BiSbSe3, sheet; PBEsol; VBM depth below vacuum 5.63 eV
NiTiSi$_2$ (Pmn2$_1$, no. 31); LDA; enthalpy of formation -0.59 eV/atom
Ge$_{13}$Si (R3m, no. 160); PBEsol; calculated electronic gap between occupied and empty levels 0.073 eV
HSnPO3 (Cc), sheet, 2 layers; r2SCAN+rVV10; out-of-plane distance between the outermost atoms 10.68 Å; average layer-to-layer distance 6.083 Å
La2TiMoN4 (P-6m2), C substituting for N (next to 3 La, 1 N and 3 Ti), 1 in 16; PBEsol; substitution energy E$_{sub}$ 2.66 eV
GeBi$_2$Te$_4$, neutral Bi antisite on the Te site ($\mathrm{Bi_{Te}}$) (next to 3 Ge) in a sheet, +1% in-plane biaxial strain, 28-atom supercell; PBEsol (remark: doubtful); work function Φ 4.81 eV
tetragonal SiS2 (I-42d); LDA (remark: doubtful: it includes the strain energy of another functional's geometry); enthalpy of formation -0.74 eV/atom [experimental value: SiS2 (Ibam): formation enthalpy = -250 kJ/mol (298 K, thermochemical tables)]
ZrCl$_4$ (P2/c, no. 13); optB88-vdW; enthalpy of formation -2.12 eV/atom [experimental value: formation enthalpy = -980.5 kJ/mol (single crystal, 298 K)]
antifluorite Li2S (Fm-3m), (111) surface, 6.6 Å film; HSE03; calculated min. direct gap 4.161 eV
Ti$_2$ZrPb$_3$O$_9$ (Pm, no. 6), substitutional Ba impurity at the Pb site ($\mathrm{Ba_{Pb}}$) (4-fold site), substituted fraction x = 1/6; HSE06; calculated largest gap near E$_F$ 3.401 eV; calculated electronic gap between occupied and empty levels 3.401 eV
ordered ZnS$_{0.5}$Se$_{0.5}$ (11$\bar{2}$0) surface (R3m, no. 160), thickness t = 7.9 Å; PBE; surface energy 0.33 J/m2
WGeSi (I4mm, no. 107); PBEsol; enthalpy of formation -0.22 eV/atom